Calculated properties

compound & space group & system & functional & remark & result & experiment \\
\hline
Mg2CdP2 & P3m1 & - & r2SCAN & - & formation energy -0.5 eV/atom & - \\
Ca1 Ir2 Zr2 & I4/mmm, no. 139 & -3% (001) biaxial strain & HSE06 & - & computed band gap 0.0 eV & - \\
Ca2RhCuGa & Imm2 & at 2 GPa & PBEsol & - & lowest optical phonon at the zone centre (negative if imaginary) 104.0 cm⁻¹ & - \\
As2 Ba1 O8 Zr1 & C2/m, no. 12 & - & HSE06 & - & computed band gap 5.8 eV & - \\
Ga2 La1 Ni2 & I4/mmm, no. 139 & with the lattice vectors of LaAg$_{2}$Ga$_{2}$ & r2SCAN & without LO-TO splitting & highest zone-center phonon 201 cm-1 & - \\
Au1 Ba2 P2 Pd1 & P$\bar{6}$m2, no. 187 & external pressure of 2 GPa & rev-vdW-DF2 & - & computed band gap 0.0 eV & - \\
ordered PbS$_{0.2}$Se$_{0.6}$Te$_{0.2}$ & I4mm, no. 107 & - & r2SCAN & - & computed smallest direct gap 0.733 eV & - \\
C1 Ti2 & Pbcn, no. 60 & - & PBEsol & - & formation energy -0.7 eV/atom & - \\
Na1 Ni1 O2 & P2$_{1}$/c, no. 14 & +1.5% [100]/[010] shear strain & r2SCAN & - & largest spin moment on one atom 0.865 μB; energy relative to the unstrained cell 0.431 meV/atom; shear stress 0.948 GPa & unstrained Na1 Ni1 O2 (monoclinic Jahn-Teller distorted layered structure, C2/m): ordered moment = 1 μB (powder, for Ni, neutron diffraction) \\
Cu2 Ga3 & P$\bar{3}$m1, no. 164 & - & r2SCAN & - & lowest optical phonon at the zone centre (negative if imaginary) 85.51 cm⁻¹ & - \\
V2Co & I4/mcm & - & BEEF-vdW & - & lowest optical phonon at the zone centre (negative if imaginary) 155.9 cm⁻¹ & - \\
Ti3Ru4Cu & R-3m & - & PBEsol & - & formation energy -0.5 eV/atom & - \\
Al1 B2 N2 P1 & I$\bar{4}$m2, no. 119 & - & PET-OMAD-S (machine-learned potential) & - & volume 9 Å³/atom & - \\
Al2 In1 & I4/mmm, no. 139 & - & PET-OMat-S (machine-learned potential) & - & volume 20 Å³/atom & - \\
Mo3 S2 Te4 & P3m1, no. 156 & - & LDA & - & volume 22 Å³/atom & - \\
Al1 As3 In2 & P6$_{3}$22, no. 182 & - & r2SCAN & - & formation energy -0.1 eV/atom & - \\
Li2 Sb1 Se3 Te1 Y1 & Pm, no. 6 & - & r2SCAN & - & formation energy -1.2 eV/atom & - \\
β-BeO & - & - & MACE-MPA-0+D3(BJ) (machine-learned potential) & - & volume 7 Å³/atom & volume = 6.97 Å³/atom (diffraction) \\
Mg2AgGaTe4 & I-42m & +4.5% uniaxial strain along [001] & HSE06 & - & computed band gap 2.1 eV & - \\
Mg2In & Immm & - & HSE06 & - & bulk modulus 42 GPa & - \\
TiAuGa & F-43m & - & PBEsol & - & volume 18 Å³/atom & - \\
Ag1 In1 S1 Te1 & Cc, no. 9 & - & HSE06 & - & mean distance from S to its 4 nearest neighbours 2.543 Å & - \\
Al1 Os6 Si1 & P4/mmm, no. 123 & - & MS-PBEl & - & density of states within about 0.2 eV of the Fermi level 1.406 states/eV per atom & - \\
ordered SnYCuAs$_{1.5}$P$_{0.5}$ & Cm, no. 8 & - & r2SCAN & without LO-TO splitting & highest zone-center phonon 247 cm-1 & - \\